First-principles data

Crystal  Symmetry  System  measured  Functional  Remark  Calculated VBM–CBM gap [eV]
PdIrNi2Ge2  P-6m2  -  -  HSE  -  0.00
Sr₂Sb₂O₇  Cmcm  -  Sr2Sb2O7 (weberite, Imma): band gap = 4.0 eV  HSE  -  0.41
RbMg4Sb3  P4/mmm  +1% uniaxial strain along [001]  -  GGA-PBEsol  -  0.75
MnO  Cm  -  MnO (manganosite, Fm-3m): band gap = 3.6 eV  HSE  -  1.92
TlGaSeTe  P6̄m2  -  -  B3LYP  -  0.37
FrTlMnF₅  Pmmm  -  -  HSE  -  4.16
BaSiF  R3̄m  -  -  HSE03  -  0.28
α-quartz SiO2  P3221  -  band gap = 9.0 eV (quartz, approximate)  HSE06@PBE  -  7.67
InGa₃PNSb₂  Pmm2  cell parameters taken from InGa₃PNAs₂  -  r2SCAN-L  -  0.00
CoCuAl2  I4/mmm  +2% uniaxial strain along [110], other dimensions held  -  LAK  -  0.00
C₁₄H₁₄N₄O₆  P1̄  -1.2% [010] uniaxial strain  -  r2SCAN+D3(BJ)  -  2.26
Zr₃FeSe₆  R3̄  -  -  GGA-PBEsol  -  0.00
GaIn3N3As  P3m1  -  -  DFT-LDA  -  0.00
TiFe₅Co₃  Imm2  -  -  r²SCAN  doubtful  0.00
Pd₅AuSn₃  P6₃/mcm  external pressure of 7.5 GPa  -  SG4  -  0.00
Hg₂Cd₂S₃Se  P4/mmm  cell parameters taken from Pb₂Cd₂S₃Se  -  r²SCAN  -  0.00
Ru₂NiCuAl₂  P4mm  +1% [100] uniaxial strain  -  r²SCAN  -  0.00
Ti₂GeN  R3̄m  -  -  HSE  -  0.00
InS  Pnnm  -  band gap = 2.11 eV (orthorhombic, single crystal, 10 K, optical absorption)  r2SCANh  -  2.30
Fe₃Ni  Immm  external pressure of 2 GPa  -  rMS-RPBEl  -  0.00
C52H46O4  P-1  -  -  M06-2X  -  4.90
PbZrO₃  Pbam  -  -  DD-PBE0  -  4.10
Ca2VO4  I-42d  spins alternating (001) planes  -  HSE  -  2.88
In2Al5P5Sb2  R3m  -  -  HSE  -  0.95